Crystal; Symmetry; Case; Functional; Atomic volume [Å³ per atom]; observed
KMnCl3; Pm-3m; -; PBEsol+U; 25.1; -
tetragonal Au1 Ni1 Si2 Zr1; I-4m2, #119; -; TM; 15.0; -
La4Al2O; I4/mmm; -; mBEEF; 28.6; -
C14H24Si2; C2/m; at 1.5 GPa; r2SCAN+D3(BJ); 8.6; C14H24Si2 (C2/m) at ambient pressure: volume 10.27 Å³/atom (173 K, diffraction)
rhombohedral As7 B1 Ga5 In1; R3m, #160; -; GFN1-xTB (tight binding); 22.6; -
CaCl2-type SnO2; Pnnm, #58; -; HSE06; 12.1; SnO2 (P42/mnm): volume 11.92 Å³/atom (diffraction)
tetragonal C1 Ge1; P-4m2, #115; -; GFN1-xTB (tight binding); 13.2; -
trigonal Ag4 Co1 Cu3; P3m1, #156; +0.75% biaxial strain in the (10-10) plane; MACE-MPA-0 (machine-learned potential); 15.2; -
tetragonal Hf1 In2 Pt12 Zr1; I4/mmm, #139; -; PBEsol; 15.9; -
rhombohedral C4 Cl3 Co1 O4 Si1; R3, #146; -0.75% uniaxial strain along [11-20]; CHGNet 0.3.0+D3(BJ) (machine-learned potential); 18.8; -
cubic Al1 Cu4; P213, #198; -; PET-OMAD-S (machine-learned potential); 12.1; -
cubic Nb1 Pt1; Pm-3m, #221; -; r2SCAN; 16.9; -
monoclinic Nb2 Re2 S7 Te1; Pm, #6; +1% uniaxial strain along [010]; rVV10; 20.0; -
orthorhombic ordered MgSb0.5As1.5; Cmc21, #36; at 0.5 GPa; r2SCAN; 27.3; -
orthorhombic Cu1 La1 Mn1 P2; F222, #22; -; PBEsol; 16.2; -
rhombohedral Al2 O6 Pb1 Sr1; R32, #155; -; r2SCAN; 10.7; -
3R-AgAlO2; -; -; HSE06; 11.0; AgAlO2 (P63/mmc): volume 11.09 Å³/atom (diffraction)
Ag3AsSe3; R3c; -; PET-MAD-S 1.6 (machine-learned potential); 24.0; volume 23.06 Å³/atom (diffraction)
hexagonal As3 B2 Ga1; P63mc, #186; +1% biaxial strain in the (0001) plane; PBEsol; 16.6; -
triclinic C8H6O4; P-1, #2; -; r2SCAN+rVV10; 9.1; volume 9.85 Å³/atom (298 K, diffraction)
tetragonal Cd2 Fe1 Ni1 Zn4; P4/mmm, #123; -; MACE-MPA-0 (machine-learned potential); 15.1; -
hexagonal C1 Co2 Sc1; P6222, #180; at 2.5 GPa; PET-MAD-S 1.6 (machine-learned potential); 11.0; -
monoclinic Al1 In1 S8 W2; C2/m, #12; C2/m order with 100% unlike pairs; HSE06; 20.3; -
tetragonal Co5 Ir1; P4/mmm, #123; -; OFR2; 11.1; -
MgZn5S4Te2; R3; -; r2SCAN; 22.9; -
monoclinic Cd3 S1 Sn2 Te4; C2/m, #12; -; PBEsol; 27.1; -
IrNi3; C2/m; -; PBEsol; 11.4; -
hcp Ga; P63/mmc; -; r2SCAN+D3(BJ); 17.5; Ga (Cmcm): volume 18.68 Å³/atom (257 K, diffraction)
Nb2SnReSe8; Cm; +1.5% uniaxial strain along [010]; rev-vdW-DF2; 22.7; -
monoclinic Cr2 N4 Ti1 V1; Cm, #8; -; PBEsol; 8.6; -
cubic Ni1 Y1 Zn4; F-43m, #216; -; WC; 15.4; -
hexagonal Rn; P63/mmc, #194; -; PET-MAD-S 1.6+D3(BJ) (machine-learned potential); 66.4; -